First-principles data

hexagonal caesium cadmium bromide
functional: HSE06@PBE
calculated band gap: 4.0 eV
observed: optical gap 4.1 eV (experimental value quoted from earlier work)